GaTaO4 [Pnc2] by HSE06 → computed smallest direct gap 5.27 eV, computed band gap with SOC 5.08 eV; vs experimental value: GaTaO4 (P2/c): band gap = 4.61 eV (powder, diffuse reflectance)
(211)-oriented As4GeSnZn2 surface [I-4] by r2SCAN+rVV10 → surface energy 0.87 J m⁻²
(0001)-oriented MnTa2V3 surface [R-3m], no spin by PBEsol → surface energy 3.55 J m⁻²
AuK2Zn [R3m] by r2SCAN+rVV10 → modulus of rigidity (G) 4 GPa, Young's modulus of elasticity 10 GPa
O10Sr4Ta3 [I4/mmm] by r2SCAN+rVV10 → formation energy per atom -3.16 eV per atom
Bi2S2Te [R3m] by r2SCAN → magnitude of the exchange splitting of the conduction band edge 0.00 eV, interband spacing to the next-higher band at the electron band edge 0.90 eV, closest approach in energy of the top valence band to the next lower band around the VBM 0.51 eV, minimum eigenvalue of the hole effective-mass tensor 0.36 m_e, largest principal effective mass of holes 0.70 m_e, magnitude of the exchange splitting of the valence band edge 0.00 eV
Ti3NiSi3 [C2/m] by r2SCAN → modulus of rigidity (G) 83 GPa, Young's modulus of elasticity 214 GPa
In8P7S8SbZn8 [P1], gap: HSE06, wavelength: 589, thickness: 500 by an independent-particle absorption spectrum (r2SCAN, shifted to HSE06's gap) → computed offset of the absorption edge above E_g 0.18 eV, index of refraction at 589 nm 2.93, birefringence Δn at 589 nm 0.096